When bulk SnO2 (tetragonal, P42/mnm) is measured, the band gap is 3.6 eV. We ran r2SCAN+rVV10 on rutile SnO₂(001) surface (P4₂/mnm) (9.7 Å thick layer) and found that its calculated smallest direct gap is 0.911 eV.
We ran HSE06@PBE on a (100) slab of BaHCl (slab thickness of about 9 Å) and found that its calculated smallest direct gap is 4.703 eV.
In experiments on bulk PbO (P4/nmm), the smallest direct gap is 2.84 eV (300 K, optical absorption). We ran r2SCAN+rVV10 on a two-dimensional crystal of massicot (PbO) (1-layer slab) and found that its calculated smallest direct gap is 3.247 eV.
When the (001) surface of ZnWO4 (P2/c) (9.9 Å film) is calculated with HSE06@PBE, the calculated smallest direct gap is 4.956 eV.
When YAgTe₂(100) surface (P4̄2₁m) (10.4 Å thick layer) is calculated with r²SCAN, the calculated smallest direct gap is 0.830 eV.
We ran HSE06@PBE on Sn₂GeSeTe₂ (P3m1) and found that its calculated smallest direct gap is 0.586 eV.
When ordered CdS₀.₅Se₀.₅(112̄0) surface (R3̄m) (4.0 Å thick layer) is calculated with PBEsol, the calculated smallest direct gap is 1.074 eV.
We ran r²SCAN on ZrS₂(100) surface (Pca2₁) (6.4 Å thick layer) and found that its calculated smallest direct gap is 1.627 eV.
Experiment gives CsI3 (Pnma) a band gap of 1.79 eV (single crystal). When CsI₃ (Pnma) is calculated with HSE06, the calculated smallest direct gap is 2.842 eV.
In experiments on bulk SiO2 (P42/mnm), the optical gap is 8.75 eV (single crystal, 290 K, optical absorption threshold). When a (110) slab of orthorhombic tridymite (SiO₂) (C222₁) (13.1 Å thick layer) is calculated with PBE, the calculated smallest direct gap is 1.636 eV.
Measurements on ZnO (F-43m) find a band gap of 3.27 eV (zinc blende). When ZnO (F-43m) is calculated with RPBE, the calculated smallest direct gap is 0.713 eV.
When InBAsP(100) surface (Pmn2₁) (7.4 Å thick layer) is calculated with HSE06@PBE, the calculated smallest direct gap is 1.899 eV.
In the lab, GeO2 (rutile, P42/mnm) shows a band gap of 4.68 eV. We ran GLLB-SC on α-cristobalite GeO2 (P41212) and found that its calculated smallest direct gap is 6.062 eV.
Experiment gives ZnSiAs2 (I-42d) a smallest direct gap of 2.13 eV (chalcopyrite, 298 K). We ran HSE03 on chalcopyrite ZnSiAs2 (I-42d) and found that its calculated smallest direct gap is 1.609 eV.
When the (010) surface of NbVO5 (Cm) (5.5 Å film) is calculated with HSE03, the calculated smallest direct gap is 3.150 eV.
Experimentally, bulk CuSbS2 (Pnma) has a smallest direct gap of 1.6 eV (300 K, optical absorption). We ran PBE on chalcostibite CuSbS₂(100) surface (Pnma) (6.0 Å thick layer) and found that its calculated smallest direct gap is 0.276 eV.